Calculated properties

Ta<sub>2</sub>Ni<sub>3</sub> intermetallic (P4/nmm, #129), (1 0 0) face, slab thickness = 7.8 Å by PBEsol → specific surface energy 3.19 J/m2
Bi2SeTe2 (C2/m) by r²SCAN+D3(BJ) → computed electronic band gap 0.54 eV; vs measured: Bi2SeTe2 (kawazulite, rhombohedral tetradymite-type, R-3m): band gap = 0.3 eV (single crystal, 295 K, infrared reflectance with Kramers-Kronig analysis)
FrNa<sub>2</sub>Bi intermetallic (Pmmn, #59), (1 0 0) face, slab thickness = 8.2 Å by r²SCAN+D3(BJ)-ATM+SOC → specific surface energy 0.39 J/m2
Na3TaS4 (I-42m), (100) surface, 6.2 Å film by PBEsol → conduction band minimum below the vacuum level 2.84 eV
perovskite SrFeO<sub>3</sub> by r²SCAN+rVV10 → average DOS within approximately ±0.4 eV of the Fermi level 0.167 states/eV per atom, degree of spin polarisation around E<sub>F</sub> 7.60 %, maximum atom-resolved spin moment 3.264 μ_B; vs measured: ordered moment = 2.7 μB (cubic perovskite, for Fe, 77 K, stoichiometric, helical order)
Mg<sub>5</sub>Zn intermetallic (R32, #155), (10-10) face, slab thickness = 7.7 Å by r²SCAN → work function 3.67 eV
YRuIn5 (P4/mmm), neutral Y interstitial, 28-atom cell, from the pure elements by PET-OMat-S (machine-learned potential) → ΔE<sub>f</sub> -0.42 eV
cesium potassium zinc arsenide (CsKZn<sub>2</sub>As<sub>2</sub>) (P-3m1, #164), (11-20) face, slab thickness = 6.3 Å by r²SCAN → ionization potential 3.76 eV
hafnium titanium vanadium selenide (HfTiV<sub>2</sub>Se<sub>8</sub>) (C2/m, #12) by rVV10 → average DOS within approximately ±0.4 eV of the Fermi level 0.549 states/eV per atom, degree of spin polarisation around E<sub>F</sub> 60.48 %, maximum atom-resolved spin moment 1.209 μ_B
Cu2Au2In5Sn3 (Fmm2) by PBEsol → average DOS within approximately ±0.4 eV of the Fermi level 0.335 states/eV per atom, mixing enthalpy with respect to I-42m Au<sub>4</sub>In<sub>5</sub>Sn<sub>3</sub> and I-42m Cu<sub>4</sub>In<sub>5</sub>Sn<sub>3</sub> 6.881 meV/atom
Sc<sub>4</sub>PtAu<sub>2</sub>Zn intermetallic (R-3m, #166), platinum-site copper, substituted fraction x = 1/4 by LDA → average DOS within approximately ±0.4 eV of the Fermi level 0.810 states/eV per atom
CaScAsO (Pmma, #51) by AM05 → computed E<sub>gap</sub> (HOMO-LUMO) 0.000 eV